HSE06 hybrid DFT predicts that Ga3AlN3Sb (space group Amm2) has a DOS near EF (about ±0.2 eV) of 0.125 states/eV per atom, a GH of 57.49 GPa, an E_VRH of 145.2 GPa, a polycrystalline Poisson's ratio ν (Hill average) of 0.263, an aggregate compressional wave velocity VP of 5.612 km s⁻¹ and a shear sound speed (polycrystalline) of 3.183 km s⁻¹. Experiment gives unstrained Mn3ZnC (Pm-3m) an ordered moment of 1.3 μB (powder, for Mn, 295 K, neutron diffraction). r2SCAN meta-GGA gives Mn₃ZnC (space group Pm3̄m) (-1.2% (110) biaxial strain) a DOS near EF (about ±0.2 eV) of 0.381 states/eV per atom, a spin polarisation near the Fermi level of -13.97 %, a maximum local spin moment of 3.173 μB, an E_strained − E_unstrained of 3.234 meV atom⁻¹ and an avg. in-plane stress (+ = tension) of -3.615 GPa. MS-PBEl predicts that Sn2GePb5 (space group Cmm2) (+1% biaxial strain in the (001) plane) has a DOS near EF (about ±0.2 eV) of 0.224 states/eV per atom. DFT (PBEsol) gives NbPt (space group P2/m) (with the lattice vectors of NbCu) a DOS near EF (about ±0.2 eV) of 0.501 states/eV per atom. PBEsol+SOC predicts that Fe₃Se (space group Cmcm) has a DOS near EF (about ±0.2 eV) of 0.847 states/eV per atom, a maximum local spin moment of 2.790 μB and a highest atom-resolved orbital moment mL in absolute value of 0.076 μB. r2SCAN meta-GGA gives CaAg₃Ge (space group P4mm) a DOS near EF (about ±0.2 eV) of 0.457 states/eV per atom, a free-carrier plasma energy averaged over all directions of 5.060 eV, an intraband plasma frequency ωp (E ∥ ab) of 5.009 eV, a free-carrier plasma energy in the c direction of 5.159 eV, an orientation-averaged ρλ product of 14.46 10⁻¹⁶ Ω m² and a (ρλ)_ab of 14.66 10⁻¹⁶ Ω m². DFT (PBEsol) gives ZnLaRu₂Ge₂ (space group P4mm) (with the lattice vectors of MgLaRu₂Ge₂) a DOS near EF (about ±0.2 eV) of 0.424 states/eV per atom, a free-carrier plasma energy averaged over all directions of 2.811 eV, an intraband plasma frequency ωp (E ∥ ab) of 2.882 eV, a free-carrier plasma energy in the c direction of 2.664 eV, an orientation-averaged ρλ product of 24.80 10⁻¹⁶ Ω m² and a (ρλ)_ab of 22.61 10⁻¹⁶ Ω m². r2SCAN-L gives ordered Hf₀.₅Ti₁.₅Zn (space group P3̄m1) a DOS near EF (about ±0.2 eV) of 1.021 states/eV per atom, a spin polarisation near the Fermi level of -18.34 % and a maximum local spin moment of 0.922 μB. r2SCAN meta-GGA predicts that NiInGe (space group F-43m) has a DOS near EF (about ±0.2 eV) of 0.361 states/eV per atom, a mean magnitude of the group velocity on the Fermi surface of 8.682 10⁵ m/s, a free-carrier plasma energy averaged over all directions of 6.758 eV and an orientation-averaged ρλ product of 10.62 10⁻¹⁶ Ω m². DFT-LDA predicts that MnNiO₂ (space group Cmmm) (12 GPa) has a DOS near EF (about ±0.2 eV) of 0.715 states/eV per atom, a spin polarisation near the Fermi level of 13.78 % and a maximum local spin moment of 3.688 μB. HSE06 hybrid DFT predicts that IrNiCu (space group I4mm) has a DOS near EF (about ±0.2 eV) of 0.706 states/eV per atom and a mean magnitude of the group velocity on the Fermi surface of 3.883 10⁵ m/s. r2SCAN meta-GGA predicts that SrCaPt₃Zn (space group R3m) has a DOS near EF (about ±0.2 eV) of 0.279 states/eV per atom. vdW-DF-cx gives SnCN2 (space group P63/mmc) a DOS near EF (about ±0.2 eV) of 0.048 states/eV per atom. DFT (PBEsol) predicts that Sr₄CuAu (space group P4/mmm) has a DOS near EF (about ±0.2 eV) of 1.071 states/eV per atom, a GH of 5.20 GPa, an E_VRH of 14.54 GPa, a C11 of 32.52 GPa, a C12 of 29.17 GPa and a C13 of 9.38 GPa. DFT (PBEsol) predicts that FeIr2Cd3 (space group P4/mmm) (on the lattice of FeIr2Al3) has a DOS near EF (about ±0.2 eV) of 0.586 states/eV per atom, a spin polarisation near the Fermi level of -51.34 % and a maximum local spin moment of 2.180 μB. DFT-LDA predicts that Ta₂Cu (space group Fmmm) has a DOS near EF (about ±0.2 eV) of 0.680 states/eV per atom and a mean magnitude of the group velocity on the Fermi surface of 4.902 10⁵ m/s. mBEEF predicts that MgCu₅ (space group P6/mmm) has a DOS near EF (about ±0.2 eV) of 0.312 states/eV per atom. HSE06 hybrid DFT predicts that Mn2FeZn (space group P4/mmm) (remark: doubtful: the cell isn't fully relaxed) has a DOS near EF (about ±0.2 eV) of 0.471 states/eV per atom, a spin polarisation near the Fermi level of -45.30 % and a maximum local spin moment of 3.978 μB. r2SCAN meta-GGA predicts that Sn₄C₅ (space group I4/m) has a DOS near EF (about ±0.2 eV) of 0.627 states/eV per atom. DFT-LDA predicts that VWSe3Te (space group P3m1) (on the lattice of TaWSe3Te) has a DOS near EF (about ±0.2 eV) of 0.391 states/eV per atom, a spin polarisation near the Fermi level of -5.34 % and a maximum local spin moment of 0.627 μB. DFT-LDA gives NbWSiC3 (space group P3m1) (-1.6% biaxial strain in the (10-10) plane) a DOS near EF (about ±0.2 eV) of 0.433 states/eV per atom, an E_strained − E_unstrained of 8.904 meV atom⁻¹ and an avg. in-plane stress (+ = tension) of -7.309 GPa. DFT (PBEsol) gives Hf₃Ru₂Ir (space group P4/mmm) a DOS near EF (about ±0.2 eV) of 0.502 states/eV per atom, a free-carrier plasma energy averaged over all directions of 4.667 eV, an intraband plasma frequency ωp (E ∥ ab) of 4.954 eV, a free-carrier plasma energy in the c direction of 4.032 eV, an orientation-averaged ρλ product of 13.45 10⁻¹⁶ Ω m² and a (ρλ)_ab of 11.77 10⁻¹⁶ Ω m². r2SCAN+SOC predicts that Lu₂Mg (space group P6₃/mmc) has a DOS near EF (about ±0.2 eV) of 1.029 states/eV per atom. DFT-LDA gives Zr₄AgZn (space group P4/mmm) a DOS near EF (about ±0.2 eV) of 0.865 states/eV per atom. PBEsol+SOC predicts that Pd₃CuZn₂ (space group P4/mmm) has a DOS near EF (about ±0.2 eV) of 0.287 states/eV per atom. HSE12s predicts that In₃As₂ (space group R3̄m) has a DOS near EF (about ±0.2 eV) of 0.234 states/eV per atom. WC gives YInSc2Te2 (space group P4mm) (-0.8% biaxial strain in the (001) plane) a DOS near EF (about ±0.2 eV) of 1.046 states/eV per atom. HISS+SOC predicts that ZrWIr₆ (space group P6̄m2) (with the lattice vectors of TaWIr₆) has a DOS near EF (about ±0.2 eV) of 0.259 states/eV per atom. r2SCAN+D3(BJ) predicts that SnTi₂Se₆ (space group R3̄) has a DOS near EF (about ±0.2 eV) of 0.209 states/eV per atom. LDA+SOC gives NbNi₃ (space group Pm3̄m) a DOS near EF (about ±0.2 eV) of 1.989 states/eV per atom and a maximum local spin moment of 0.000 μB. HSE06 hybrid DFT gives Mg₂Pd₃Sb (space group P3̄m1) (-2.4% (0001) biaxial strain) a DOS near EF (about ±0.2 eV) of 0.291 states/eV per atom, an E_strained − E_unstrained of 12.95 meV atom⁻¹ and an avg. in-plane stress (+ = tension) of -5.480 GPa. DFT (PBEsol) predicts that La₂Cu₂GeGa (space group P6̄m2) has a DOS near EF (about ±0.2 eV) of 0.838 states/eV per atom, a GH of 29.65 GPa, an E_VRH of 78.93 GPa, a C11 of 136.2 GPa, a C12 of 58.59 GPa and a C13 of 64.05 GPa.